At the DFT (PBEsol) level, WHfO5 (#51) shows a bulk elastic modulus of 205 GPa.
According to PET-OMat-S (machine-learned potential), CrRuHfN3 (#107) has a formation energy of -0.6 eV/atom.
At the DFT (PBE) level, Ni2GeSi (#25) (+2% biaxial strain in the (001) plane) shows a density of states within about 0.2 eV of the Fermi energy of 0.313 states/eV per atom and an average Fermi velocity of 5.697 10⁵ m/s.
As measured, CdS (α, wurtzite, P63mc) has a formation enthalpy of -34.5 kcal/mol (298 K). According to DFT (PBE), CdS (#186) (remark: doubtful: it includes the strain energy of another functional's geometry) has a formation energy of -0.6 eV/atom.
According to LAK, VWTiC2 (#160) (+3.6% biaxial strain in the (0001) plane) has a calculated band gap Eg of 0.0 eV.
According to DFT (PBEsol), AlB4N5 (R3m) has an a of 2.665 Å, a lattice parameter c of 32.89 Å, a D_calc of 3.453 g cm⁻³ and a ⟨dNN⟩ of 1.569 Å.
At the DFT-LDA level, L10 NiFe (P4/mmm) (remark: doubtful: it includes the strain energy of another functional's geometry) shows a ΔE relative to C2/m of -55.54 meV/atom.
When ZnS (F-43m) is measured, the volume is 19.78 Å³/atom (diffraction). At the BLYP level, cubic ZnS shows a volume of 21 Å³/atom.
According to DFT (PBE), a two-dimensional crystal of Sb4SSe3Te2 has a calculated direct band gap of 0.764 eV.
In experiments on unstrained IrO2 (rutile, P42/mnm), the highest zone-centre phonon is 752 cm⁻¹ (Raman scattering). At the MACE-MPA-0 (machine-learned potential) level, IrO2 (P42/mnm) (-0.75% biaxial strain in the (001) plane) (remark: without LO-TO splitting) shows an ω_max(Γ) of 681 cm^-1.
According to DFT-LDA, Zr2AsN2 (#139) (at 2 GPa) has a density of states within about 0.2 eV of the Fermi energy of 0.342 states/eV per atom.
At the DFT (PBE) level, CSiO4 (#173) shows an average electron effective mass of 0.58 m₀.